Calculated properties

PBE predicts that ordered PtSi0.25Ge0.75 [Pm, #6] (ε_biax = -0.5% in the (100) plane) has a calculated electronic band gap of 0.00 eV.
GW (G₀W₀@PBE) gives sellaite (MgF2) (ε_biax = -1.5% in the (001) plane) a calculated electronic band gap of 11.23 eV. As measured, unstrained MgF2 (P42/mnm) has a band gap of 12.0 eV.
optB88-vdW gives ordered W0.5Mo0.5Te2 [P-6m2, #187] a calculated electronic band gap of 0.74 eV.
LDA gives AlInO3 [R32, #155] a calculated electronic band gap of 2.47 eV.
optB88-vdW gives cubic PbTiO3 [Pm-3m] a calculated electronic band gap of 1.71 eV.
PW91 gives SnPb6S7 [R-3, #148] (remark: doubtful: the gap is so narrow that the bands may be crossed or inverted) a calculated electronic band gap of 0.10 eV.
HSE06@PBE predicts that Hf2S3O [P21, #4] (ε_biax = -0.8% in the (100) plane) has a calculated electronic band gap of 2.25 eV.
GW (G₀W₀@PBE) predicts that MgSiN2 [P3m1, #156] has a calculated electronic band gap of 3.17 eV. In experiments on MgSiN2 (Pna21), the band gap is 5.6 eV (X-ray emission and absorption).
HSEsol predicts that H4MgO2Cl2 [C2/m, #12] has a calculated electronic band gap of 6.66 eV.
revTPSS gives Ge2Ga2Se5 [P-3m1, #164] a calculated electronic band gap of 0.00 eV.
PBEsol predicts that TiSiO4 [Cmmm, #65] has a calculated electronic band gap of 1.08 eV.
HSE06@PBE gives a two-dimensional (2D) nanosheet of ordered ZrS0.5Se1.5 a calculated electronic band gap of 1.64 eV.
PBEsol predicts that ordered CdSe0.4Te0.6 [I-4m2, #119] (under 1 GPa) has a calculated electronic band gap of 0.62 eV. As measured, CdSe0.4Te0.6 (alloy) at ambient pressure has a band gap of 1.32 eV (minimum of gap versus composition).
r2SCAN+rVV10 predicts that ordered Hf0.25Zr0.75Se2 [P-3m1, #164] (ε_biax = +1% in the (0001) plane) has a calculated electronic band gap of 0.64 eV.
PBE0 gives PbCdSSe [R3m, #160] a calculated electronic band gap of 1.77 eV.
GW (G₀W₀@PBE) gives CdMgSSe [Pmm2, #25] (ε_biax = -2% in the (001) plane) a calculated electronic band gap of 2.77 eV.
LDA gives CuPt2Co [Pmmm, #47] a calculated electronic band gap of 0.00 eV.
HSE06@PBE gives CuPt-ordered GaP0.5As0.5 (ε_biax = +0.75% in the (0001) plane) a calculated electronic band gap of 1.39 eV. As measured, unstrained GaP0.5As0.5 (alloy, F-43m) has a band gap of 2.0 eV (300 K).
PBE gives linnaeite (Co3S4) (+1.5% biaxial strain parallel to (001), zero out-of-plane strain) a calculated electronic band gap of 0.00 eV.
GW (G₀W₀@PBEsol) predicts that YTeCl [P63mc] has a calculated electronic band gap of 2.38 eV.
LDA gives WSeTe [P63mc, #186] a calculated electronic band gap of 0.62 eV.
r2SCAN+rVV10 gives matlockite-type SrFBr [P4/nmm, #129] a calculated electronic band gap of 5.76 eV.
GLLB-SC gives NbNO [I41md] (at 8 GPa) a calculated electronic band gap of 2.61 eV. In experiments on NbNO (P21/c), the band gap is 2.1 eV (film).
PBE gives Al2LaCsGe2 [Pmm2, #25] (ε_biax = +1.2% in the (001) plane) a calculated electronic band gap of 0.00 eV.
PBE predicts that SnTiSr2O6 [I4/m, #87] (at the lattice parameters of Sr2ZrSnO6) has a calculated electronic band gap of 2.29 eV.
HSE06@PBE gives ZnCdMg2S4 [C2/m, #12] a calculated electronic band gap of 2.29 eV.
r2SCAN+rVV10 gives CaCdZn10 [P6/mmm] a calculated electronic band gap of 0.00 eV.
HSE06 gives NaCl-type AgI a calculated electronic band gap of 1.63 eV. As measured, AgI (phase not stated) has a band gap of 2.8 eV (direct).
revPBE gives SnZnLa [Ima2, #46] (under uniaxial strain of -0.8% in the [010] direction) a calculated electronic band gap of 0.00 eV.
LDA gives MnB2 [P6/mmm, #191] ([11-20]–[0001] shear strain: +4.5%) (remark: not the ground state) a calculated electronic band gap of 0.00 eV. In the lab, unstrained MnB2 (P6/mmm) shows a band gap of 0 eV (a metal, no gap).
PBE predicts that VMnSr2O6 [P4/mmm, #123] (under 4 GPa) has a calculated electronic band gap of 0.00 eV.
HSE06 gives Cu2OSe [C2, #5] a calculated electronic band gap of 0.00 eV.